| crystal | space group | case | functional | remark | result | measured |
|---|---|---|---|---|---|---|
| elemental rubidium (Rb) | Im3̄m | - | DFT-r2SCAN | - | density of states N(E) averaged over approximately EF ± 0.2 eV 0.824 states/eV per atom; average electron speed at the Fermi level 8.164 10⁵ m/s | - |
| indium(II) telluride (InTe) | Fm3̄m | - | PBEsol+SOC | - | density of states N(E) averaged over approximately EF ± 0.2 eV 0.456 states/eV per atom; average electron speed at the Fermi level 10.10 10⁵ m/s | - |
| Sr₃PbTe₄ | Pm3̄m | - | DFT-PBEsol | - | E_f -1.4 eV/atom | - |
| barium metaantimonate (BaSb₂O₆) | P3̄1m | at the lattice parameters of SrSb₂O₆ | PBE0@PBE | - | calculated energy band gap 5.6 eV | - |
| Li₅Zn₂ | R3̄m | at the lattice parameters of Li₅Sn₂ | DFT-PBEsol | - | density of states N(E) averaged over approximately EF ± 0.2 eV 0.465 states/eV per atom | - |
| omega-phase titanium | - | - | revTPSS | - | volume per atom 17 Å³/atom | Ti (P63/mmc): volume = 17.64 Å³/atom (diffraction) |
| K₄H₃I | Pm3̄m | - | PET-OMAD-S (machine-learned potential) | - | bulk modulus 15 GPa | - |
| AlBN₂ | P4̄m2 | ε_biax = +4.5% in the (001) plane, all other strains zero | DFT-PBEsol | - | ⟨dNN⟩ 1.747 Å; shortest B–neighbor distance in the first coordination shell 1.701 Å; longest B–X distance (X = first-shell neighbor) 1.701 Å | - |
| ordered Mg₀.₅Zn₀.₅O | P4/mmm | - | GW (G0W0@PBE) | - | calculated energy band gap 3.5 eV | Mg0.5Zn0.5O (alloy, P63mc): band gap = 4.5 eV (film) |
| LaZn₅ | P6/mmm | - | DFT (LDA) | - | density of states N(E) averaged over approximately EF ± 0.2 eV 0.396 states/eV per atom | - |
| ordered AlP₀.₇₅As₀.₂₅ | R3m | - | DFT-PBEsol | - | polycrystalline shear wave velocity 4.029 km s⁻¹; Debye temperature ΘD from the average sound velocity 483.7 K | - |
| cubic cadmium(II) telluride | - | at 3 GPa | LAK | - | mh* (harmonic average over directions) 0.227 m_e | CdTe (F-43m) at ambient pressure: hole mass = 0.72 mₑ (of the heavy hole) |
| ordered AlP₀.₅As₀.₅ | P3m1 | ε_biax = +2.4% in the (112̄0) plane, all other strains zero | GW (G0W0@PBE) | - | calculated direct gap Eg,dir 2.445 eV | - |
| c-boron monophosphide | - | - | HSE03 | - | calculated energy band gap 1.8 eV | band gap = 2.0 eV (adamantine, 300 K) |
| RbO₃F | R3m | - | DFT-r2SCAN | - | volume per atom 19 Å³/atom | - |
| Mg₃PbSe₄ | Pm3̄m | - | PET-OMat-S (machine-learned potential) | - | volume per atom 24 Å³/atom | - |
| ilmenite-type MgGeO3 | R-3 | at 4 GPa | DFT (LDA) | - | calculated direct gap Eg,dir 4.535 eV | MgGeO3 (Pbca) at ambient pressure: optical gap = 5.68 eV (polycrystal, 295 K, diffuse reflectance) |
| B2NP | P3m1 | - | GFN1-xTB (tight binding) | without LO-TO splitting | ω_max(Γ) 938 cm-1 | - |
| gamma-VH2 | Fm-3m | -1% biaxial strain in the (001) plane | DFT-r2SCAN | - | basal-plane resistivity scaling figure of merit (ρ0λ) 7.276 10⁻¹⁶ Ω m²; bulk resistivity × MFP, c direction 6.623 10⁻¹⁶ Ω m²; total energy per atom referenced to zero strain 1.328 meV/atom; avg. in-plane stress (+ = tension) -3.504 GPa | - |
| CuIr | P4/mmm | - | optB86b-vdW | - | calculated energy band gap 0.0 eV | - |
| ordered In₀.₅Ga₀.₅N | P3m1 | - | PBE0 | - | calculated direct gap Eg,dir 2.106 eV | In0.5Ga0.5N (alloy, wurtzite, P63mc): band gap = 1.75 eV (film, 295 K, optical absorption) |
| WMoN2 | P3m1 | - | DFT-r2SCAN | - | E_f -0.2 eV/atom | - |
| BiScAl₂N₄ | R3̄m | - | PET-OMAD-S (machine-learned potential) | - | bulk modulus 203 GPa | - |
| magnesite (magnesium carbonate) | R3̄c | - | HSEsol | - | calculated energy band gap 7.0 eV | - |